Computed values

According to MACE-MPA-0 (machine-learned potential), NdSb₂O₄Cl in P4/mmm has a mean atomic volume of 16.5 Å³/atom.
At the PET-OMat-S (machine-learned potential) level, changchengite (IrBiS) (ε_[001] = -1.2%, uniaxial) shows a mean atomic volume of 19.9 Å³/atom.
According to MS1, V₄Si₂CN in P3̄m1 has a mean atomic volume of 11.2 Å³/atom.
According to DFT-PBEsol, K2NbCl2Br4 in C2/m (at 1.5 GPa) has a mean atomic volume of 26.9 Å³/atom.
According to PET-OMAD-S (machine-learned potential), Ba₃Ge₂Si₂ in Immm ((001)-plane biaxial strain: +1.5%) has a mean atomic volume of 29.0 Å³/atom.
At the HSE06+D3 level, chlorine in Pbca (at 6 gigapascals) shows a mean atomic volume of 21.5 Å³/atom. Experimentally, Cl (Cmce) at ambient pressure has a volume of 28.86 Å³/atom (113 K, diffraction).
At the DFT-PBEsol level, La₂AsN in P4/mmm (ε_[110] = +2.4%, uniaxial) shows a mean atomic volume of 24.2 Å³/atom.
At the EAM (force field) level, WPt₅ in P4/mmm shows a mean atomic volume of 15.5 Å³/atom.
According to MACE-MPA-0 (machine-learned potential), pyrite-type palladium diselenide has a mean atomic volume of 20.4 Å³/atom. Experiment gives PdSe2 (Pbca) a volume of 21.20 Å³/atom (diffraction).
At the optPBE-vdW level, ordered CdS₀.₅Te₀.₅ in R3m shows a mean atomic volume of 31.2 Å³/atom.
According to DFT (LDA), barium stannate in R3̄ (at 20 gigapascals) has a mean atomic volume of 13.2 Å³/atom. As measured, BaSnO3 (Pm-3m) at ambient pressure has a volume of 13.87 Å³/atom (diffraction).
At the SevenNet-l3i5 (machine-learned potential) level, PbReF6 in R-3 shows a mean atomic volume of 19.0 Å³/atom.
At the DFT-r2SCAN level, Ir2Rh3Ag in P3m1 (+0.75% uniaxial strain along [0001]) shows a mean atomic volume of 14.6 Å³/atom.
At the EAM (force field) level, PtAu in R3̄m shows a mean atomic volume of 16.0 Å³/atom.
According to DFT-r2SCAN, Mg₂SbN₃ in C2/c has a mean atomic volume of 12.7 Å³/atom.
According to DFT-PBEsol, Al8SiCN4S2 in Amm2 (-1.5% uniaxial strain along [100]) has a mean atomic volume of 13.7 Å³/atom.